crystal & symmetry & system & theory & result & experimental value \\
\hline
Zr2NbH2 & I4/mmm & - & r2SCAN meta-GGA & net magnetic moment 0.00 μB per atom & - \\
monoclinic Be$_7$NbO$_9$F & P2, #3 & - & DFT-LDA & net magnetic moment 0.00 μB per atom & - \\
trigonal La$_2$H$_2$Se & P-3m1, #164 & - & r2SCAN meta-GGA & volume 20.5 Å³ per atom & - \\
trigonal PbZrCl$_2$ & P-3m1, #164 & - & r2SCAN+rVV10, for the best-conducting or the mean polarisation & photon energy at which transitions between bands give an ε2 of 1 for the best-conducting or the mean polarisation 0.73 eV; energy of the lowest plasmon for the best-conducting or the mean polarisation 5.36 eV & - \\
cubic PdGeS & P2$_1$3, #198 & - & r2SCAN meta-GGA & electronic permittivity 25.64; lowest optical vibration at Γ 114 cm⁻¹; highest vibration at Γ, with the longitudinal shift 339 cm⁻¹ & - \\
tetragonal LaZn$_3$Ga & I4mm, #107 & - & GGA-PBEsol & density 7.13 g/cm³; states at Fermi level 0.39 per eV per atom & - \\
orthorhombic BaCo$_2$Ge$_2$O$_7$ & Cmcm, #63 & - & r2SCAN meta-GGA & volume 15.2 Å³ per atom & - \\
monoclinic Rb$_2$ZnTiO$_4$ & Pc, #7 & - & r2SCAN meta-GGA & density 4.13 g/cm³; energy above competing phases 10 meV/atom; cohesive energy 4.74 eV/atom & - \\
tetragonal Rh$_2$BeH$_2$ & P4/mmm, #123 & - & r2SCAN meta-GGA & formation energy -0.23 eV per atom & - \\
hexagonal Cu$_2$Sn$_3$S$_7$ & P6$_3$, #173 & - & r2SCAN meta-GGA & net magnetic moment 0.00 μB per atom & - \\
delafossite AgRhO$_2$ & R-3m, #166 & temperature: 300 & r2SCAN meta-GGA & lattice thermal conductivity in its best direction at 300 K by the Boltzmann equation in r2SCAN 72.91 W/(m K); mean lattice thermal conductivity with one isotope of each element at 300 K by the Boltzmann equation in r2SCAN 62.26 W/(m K); share of the heat-carrying phonons' scattering that is by four-phonon collisions at 300 K by the Boltzmann equation in r2SCAN 16 %; free path beyond which half of the heat is carried at 300 K by the Boltzmann equation in r2SCAN 91.2 nm; lattice thermal conductivity along a at 300 K by the Boltzmann equation in r2SCAN 72.91 W/(m K); lattice thermal conductivity along b at 300 K by the Boltzmann equation in r2SCAN 72.91 W/(m K) & - \\
orthorhombic AgMoO$_2$(AsO$_4$) & P2$_1$2$_1$2$_1$, #19 & - & r2SCAN meta-GGA & formation energy -1.44 eV per atom & - \\
triclinic CsSbAsF$_7$ & P1, #1 & - & r2SCAN meta-GGA & density 3.92 g/cm³; cohesive energy 3.77 eV/atom & - \\
rhombohedral PbGeF$_6$ & R-3m, #166 & - & r2SCAN meta-GGA & volume 12.8 Å³ per atom & - \\
orthorhombic NaPdAg & Imma, #74 & - & anisotropic Eliashberg theory in PBEsol & superconducting temperature by anisotropic Eliashberg theory 0.0 K & - \\
rhombohedral PbInCl$_3$ & R3c, #161 & - & HSE06 hybrid DFT & calculated least direct gap 3.77 eV & - \\
Cu5SnSb3 & Imm2 & - & r2SCAN+rVV10 & formation energy 0.07 eV per atom & - \\
beta-NaLiSO4 & P31c & - & r2SCAN meta-GGA & density 2.55 g/cm³; energy above competing phases -3 meV/atom; cohesive energy 4.43 eV/atom & density = 2.54 g/cm³ (hexagonal) \\
tetragonal PtPb$_4$ & P4/mcc, #124 & - & r2SCAN+rVV10 & calculated band gap 0.00 eV & PtPb4 (P4/nbm): band gap = 0 eV (a metal, no gap) \\
KLi3Se2 & C2/m & - & r2SCAN+rVV10 & formation energy -1.35 eV per atom & - \\
CdIn3 & Pm-3m & - & r2SCAN meta-GGA & formation energy 0.02 eV per atom & - \\
rhombohedral Hg$_7$As$_6$O$_{18}$ & R32, #155 & - & r2SCAN meta-GGA & formation energy -1.00 eV per atom & - \\
rhombohedral NaSn$_2$As$_2$ & R-3m, #166 & - & r2SCAN meta-GGA & net magnetic moment 0.00 μB per atom & - \\
cubic NaLi$_2$Bi & Fm-3m, #225 & - & r2SCAN meta-GGA & density 4.85 g/cm³; energy above competing phases -9 meV/atom; cohesive energy 2.23 eV/atom & - \\